Calculated properties

Task: estimate the HSEsol result for monoclinic TiGeO₄ (P2₁/c) (-1.5% strain applied along the [100] axis).
Answer: calculated band gap 3.15 eV

Task: estimate the HSE06@PBE result for cinnabar CdTe (in the unit cell of HgTe).
Answer: calculated band gap 0.92 eV
Experimentally, unstrained CdTe (zincblende, F-43m) has a band gap of 1.49 eV (298 K, direct).

Task: estimate the HSE06@PBE result for orthorhombic NaLuHf₂O₆ (Pmm2).
Answer: calculated band gap 4.75 eV

Task: estimate the r²SCAN result for TiVO4 (Pnc2) (-3.6% biaxial strain in the (100) plane).
Answer: calculated band gap 0.00 eV

Task: estimate the HSE06 result for half-Heusler TaFeSb (-0.5% equibiaxial strain in (001)) (remark: doubtful: the differences between the cells may be largely numerical noise or rounding).
Answer: calculated band gap 1.59 eV
When unstrained TaFeSb (F-43m) is measured, the band gap is 0.53 eV (room-temperature FTIR reflectance).

Task: estimate the GW (G0W0 from LDA) result for CsBa2PBr2 (P-6m2).
Answer: calculated band gap 2.08 eV

Q: What does r²SCANh give for monoclinic ScTaCl₈ (P2)?
A: The calculated band gap is 3.04 eV.

Q: What does PBE give for monoclinic Sc₄GaAl₃N₈ (Pm) (-2% strain applied along the [100] axis)?
A: The calculated band gap is 0.56 eV.

Q: What does GW (G0W0 from PBE) give for MoWS4 (P-6m2) (-2% biaxial strain in the (0001) plane)?
A: The calculated band gap is 1.34 eV.
In experiments on unstrained MoWS4 (alloy, P63/mmc), the band gap is 1.4 eV (photoluminescence at ambient conditions).

Q: What does GW (G0W0 from LDA) give for tetragonal GeSiC₂ (P-4m2)?
A: The calculated band gap is 2.37 eV.

Q: What does rVV10 give for tetragonal In₂GaAlP₄ (I-4)?
A: The calculated band gap is 1.40 eV.
Measurements on Al0.25Ga0.25In0.5P (alloy, F-43m) find a band gap of 2.25 eV (disordered alloy, at direct-indirect crossover composition).

Q: What does PBE give for cubic Mg₃CdO₄ (Pm-3m) (-1.5% biaxial strain in (111), no Poisson relaxation)?
A: The calculated band gap is 1.16 eV.

Q: What does GW (G0W0 from PBE) give for cubic RbBr (F-43m)?
A: The calculated band gap is 6.87 eV.
Experimentally, RbBr (rock salt, Fm-3m) has a band gap of 7.2 eV (mostly low-temperature values).

Q: What does HSE06 give for monoclinic Cd₄P₆ICl (C2)?
A: The calculated band gap is 1.91 eV.

Q: What does HSEsol give for InN?
A: The calculated band gap is 0.64 eV.
As measured, it has a band gap of 0.7 eV (photoluminescence).

Task: estimate the PBE result for orthorhombic Fe₂Pt₃PdNi₂ (Pmm2) (-0.8% strain applied along the [001] axis).
Answer: calculated band gap 0.00 eV